DFT results

| crystal | space group | case | theory | remark | result | experiment |
|---|---|---|---|---|---|---|
| NaFeTiS4 | Cm | at 2.5 GPa | PBEsol+DMFT | - | largest lasting moment of a d shell in the paramagnet 0.851 μB; largest instantaneous moment of a d shell 1.691 μB; mass enhancement of the quasiparticles 2.261 | - |
| Ti2Pt2GeC | R3m | - | r2SCAN | - | formation energy -0.24 eV per atom | - |
| Os2O5 | C2/m | - | PBEsol | - | formation energy -0.93 eV per atom | - |
| NiRh3Si8 | Pm-3m | - | PBEsol | - | volume 14.4 Å³ per atom | - |
| LaCoAl | C2/m | - | MACE-MPA-0 (machine-learned potential) | - | formation energy -0.43 eV per atom | - |
| La2Ag | I4/mmm | - | r2SCAN | doubtful: two programs disagree under PBEsol | lattice constant c 12.30 Å | - |
| Pd2Ni | I4/mmm | uniaxial strain ∥ [001]: +1% | HSE06 | - | net magnetic moment 0.60 μB per atom | - |
| Ra3CaO4 | Cmmm | - | HSE06 | - | calculated band gap 2.90 eV | - |
| CaSF | C2/m | - | WC | - | mean electron effective mass 0.91 electron masses | - |
| BeS (beryllium monosulfide) | P-3m1 | - | SevenNet-l3i5+D3(BJ) (machine-learned potential) | without LO-TO splitting | highest zone-center phonon frequency 609 cm⁻¹ | - |
| NaRhBr6 | R-3 | - | r2SCAN | - | volume 27.6 Å³ per atom | - |
| ZrN | P-62m | +1.2% biaxial strain in the (0001) plane | PET-OMAD-S (machine-learned potential) | - | lowest optical phonon at the zone centre (negative if imaginary) 157.1 cm⁻¹ | - |
| ordered Mg0.5Zn0.5O | I41/amd | (001) plane strained biaxially by -2.25% | r2SCAN | - | calculated smallest direct gap 3.897 eV | Mg0.5Zn0.5O (alloy, P63mc): band gap 4.5 eV (film) |
| CoAuIn3 | P3m1 | at 6 GPa | PBEsol | - | volume 18.3 Å³ per atom | - |
| SrN3F | P21/m | - | r2SCAN | - | density 3.423 g/cm³; mean distance to the nearest neighbour 1.679 Å; lattice constant a 5.572 Å; lattice constant b 3.910 Å; lattice constant c 6.724 Å; β of the conventional cell 100.1 ° | - |
| HfNiP | P-6m2 | - | HSE06 | - | volume 14.3 Å³ per atom | - |
| LaAgAu3In | R3m | - | r2SCAN | doubtful: the cell and its end members may not have kept one structure | energy of mixing from LaAg4In and LaAu4In in the F-43m structure -24.91 meV/atom | - |
| TaNbTiN3 | Amm2 | - | LDA | doubtful: it includes the strain energy of another functional's geometry | formation energy -1.65 eV per atom | - |
| rock-salt magnesium selenide | Fm-3m | +3.6% uniaxial deformation along [001], cell otherwise fixed | r2SCAN | - | lowest optical phonon at the zone centre (negative if imaginary) 105.7 cm⁻¹; mean electronic relative permittivity 5.762; long-wavelength refractive index (mean over directions) 2.400; birefringence (extraordinary less ordinary index) 0.019 | unstrained MgSe (halite type, Fm-3m): refractive index 2.48 (at 589 nm); unstrained MgSe (rock salt, Fm-3m): electronic permittivity 5.9 |
| YPdAu4 | R3m | - | WC | - | density of states within about 0.2 eV of the Fermi level 0.487 states/eV per atom | - |
| La2Co2I | P-6m2 | - | v2-sregTM | - | calculated band gap 0.00 eV | - |
| VC | Cmcm | on the lattice of VB | PET-OMat-S (machine-learned potential) | - | lowest optical phonon at the zone centre (negative if imaginary) 187.1 cm⁻¹ | - |
| LaOBr (lanthanum oxide bromide) | P4/nmm | - | PBEsol | - | volume 20.7 Å³ per atom | volume 21.31 Å³/atom (diffraction) |
| CaClI | C2/m | at 1.5 GPa | PBEsol+D3 | - | volume 30.3 Å³ per atom | - |
| InVO4 (indium orthovanadate) | Cmcm | - | PET-OMAD-S (machine-learned potential) | - | volume 13.6 Å³ per atom | volume 13.53 Å³/atom (diffraction) |
| MgSnPAs | Cc | - | LDA | - | volume 25.6 Å³ per atom | - |
| B2NP | P3m1 | at 16 GPa | GFN1-xTB (tight binding) | - | volume 8.4 Å³ per atom | - |
| Zr3In | Pm-3n | - | PBEsol | - | volume 21.6 Å³ per atom | Zr3In (Pm-3m): volume 22.18 Å³/atom (diffraction) |
| Ag2CuAl | Imm2 | - | HSE06 | doubtful: it includes the strain energy of another functional's geometry | formation energy -0.06 eV per atom | - |
| InGa5As6 | R3 | - | PBEsol | - | bulk modulus 66 GPa | - |
| In3Al2P2As3 | Imm2 | +4.5% shear strain between [100] and [001] | MACE-MPA-0 (machine-learned potential) | without LO-TO splitting | highest zone-center phonon frequency 381 cm⁻¹ | - |
| Zn8Al | I4/mmm | - | HSE03 | - | volume 15.5 Å³ per atom | - |